r2SCAN gives F_{O} (next to 2 Ti) in Pb2ZrTiO6 (Pmm2) (site fraction 1/24) (remark: doubtful) a total spin moment m_s of the cell of 0.964 μB. PBE predicts that SrCu2N2(1 1 0) surface (P2/m) (5.0 Å thick film) has an electronic DOS in a window of about ±0.2 eV centered on the Fermi energy of 0.749 states/eV per atom. PBE gives BaAgBi(11-20) surface (P63/mmc) (7.4 Å thick film) a WF of 3.6 eV. Experimentally, AlAs (F-43m) has an electron affinity of 3.5 eV (approximate value). vdW-DF gives the (110) surface of zinc-blende AlAs (F-43m) (8.0 Å film) an E_vac − E_CBM of 3.9 eV. optB88-vdW predicts that v_{V}^0 in VSe2 (P-3m1) (24-atom simulation cell, V-rich chemical potentials) (remark: doubtful: it includes the strain energy of another functional's geometry) has a formation energy of 3.0 eV. r2SCAN+D3(BJ) gives the (100) surface of BaCdSbF (P4/nmm) (7.0 Å film) (remark: doubtful: it includes the strain energy of another functional's geometry) a specific surface energy of 0.7 J/m^2. Measurements on Li2CuW2O8 (P-1) find a volume of 10.64 Å³/atom (diffraction). SevenNet-0 (machine-learned potential) gives Li2CuW2O8 (P-1) a V/N of 11 A^3/atom. optB88-vdW gives a two-dimensional (2D) nanosheet of CdH2O2 (P-3m1) (4 monolayers) a cleaving energy of 0.6 J/m^2. PBE gives the (100) surface of K2PdAs2 (Cmcm) (13.2 Å film) a specific surface energy of 0.3 J/m^2. r2SCAN gives Mn_{Hf} in C15 HfV2 (site fraction 1/8) an electronic DOS in a window of about ±0.4 eV centered on the Fermi energy of 1.833 states/eV per atom. rSCAN gives 312 MAX phase Ti3C2Ge an electronic DOS in a window of about ±0.4 eV centered on the Fermi energy of 0.306 states/eV per atom. PBE predicts that the (010) surface of VSi (Amm2) (10.5 Å film) has a specific surface energy of 2.1 J/m^2. PBEsol gives Ni3Sn-type Ti3In(0001) surface (7.1 Å thick film) a specific surface energy of 2.0 J/m^2. Measurements on Al2O3 (C2/m) find a density of 3.56 g/cm³ (θ, 293 K) and a = 11.854, b = 2.904, c = 5.622 Å (neutron powder diffraction, on the paper's own axes). PBE predicts that θ-Al2O3 (C2/m) has a density ρ of 3.507 g/cm³, an avg. NN distance r_NN of 1.803 Å, a lattice parameter a of 11.94 Å, a unit cell dimension b of 2.941 Å, a length of lattice vector c of 5.671 Å and an angle between the a and c axes of the conventional cell of 104.0 deg. WC gives Ga_{Si} (site 1 of 3) in orthorhombic BaSi2 (site fraction 1/16) (remark: doubtful) a total spin moment m_s of the cell of 0.477 μB and a max. atomic spin moment m_s of 0.098 μB. r2SCAN+D3(BJ) predicts that a sheet of CuI (P4/nmm) (3 layers) has an avg. NN distance r_NN of 2.641 Å, a vertical distance between the top and bottom atoms of 16.19 Å and an average interlayer distance d of 6.391 Å. PBEsol+D3 gives In4GaAs2Sb3(0 1 0) surface (Cm) (8.9 Å thick film) an ionization energy of 4.6 eV. PBE+D3(BJ) gives Ta2MoWO11 (R3m) a VRH shear modulus G of 27.33 GPa, a Hill Young's modulus E_H of 69.46 GPa, a highest Γ-point phonon frequency of the simulation cell of 1038 cm^-1, an enthalpy of mixing ΔH_mix from the R-3m end members Ta2Mo2O11 and Ta2W2O11 of 0.201 meV/atom and a Voigt-Reuss-Hill Poisson ratio ν_VRH of 0.271. rVV10 predicts that Sn3SiO8 (P2/m) has an orientationally averaged effective hole mass (harmonic average) of 1.642 m0. PBEsol predicts that a neutral Ga interstitial in zinc-blende GaAs (F-43m) (54-atom cell, As-rich) (remark: doubtful) has a formation energy of 2.8 eV. rVV10 gives a sheet of AlIn3Se4 (P1) (2 layers) (remark: doubtful) an E_vac − E_CBM of 4.2 eV. PBEsol predicts that HfTaC2(1 1 0) surface (P4/mmm) (9.0 Å thick film) has a WF of 3.5 eV. r2SCAN gives BaSrNb2O6 (Fm-3m) (remark: doubtful: it includes the strain energy of another functional's geometry) a formation energy of -3.0 eV per atom. PBE gives CrGeTe2(0 0 1) surface (Pnnm) (8.2 Å thick film) a magnetic moment per atom of 1.0 μB/atom. PBE gives InGaPSb(11-20) surface (R3m) (8.6 Å thick film) an ionization energy of 4.8 eV. HSE06@PBE gives SnGeO4(1 0 0) surface (Cmmm) (9.7 Å thick film) an ionization energy of 9.1 eV. PBE gives Ga_{Ge} (site 2 of 3) in SnGe3Si2N8 (Pm) (site fraction 1/6) (remark: doubtful: the moment doesn't fit the electron count, so bands are partly filled on this k-mesh) a total spin moment m_s of the cell of 0.665 μB and a max. atomic spin moment m_s of 0.139 μB. r2SCAN gives Pb4SnS2Te3(11-20) surface (R-3m) (8.8 Å thick film) an E_vac − E_CBM of 3.5 eV. MS2 predicts that AlGaF6 (R-3) (remark: doubtful: it includes the strain energy of another functional's geometry) has a formation energy of -3.0 eV per atom. Experiment gives ZrTiO4 (Pbcn) a formation enthalpy of -2024.1 kJ/mol (298 K). PBE gives ZrTiO4 (Pmn21) (remark: doubtful: it includes the strain energy of another functional's geometry) a formation energy of -3.1 eV per atom. PBE+D3(BJ) predicts that a two-dimensional (2D) nanosheet of SnPt2Se6 (C2/m) (2 monolayers) has an E_vac − E_CBM of 4.7 eV. PBE gives Ta_{Zr} in C15 ZrFe2 (Ta doping level: 25%) an electronic DOS in a window of about ±0.4 eV centered on the Fermi energy of 0.912 states/eV per atom, a degree of spin polarisation around E_F of -15.12 %, a total spin moment m_s of the cell of 12.14 μB and a max. atomic spin moment m_s of 1.849 μB.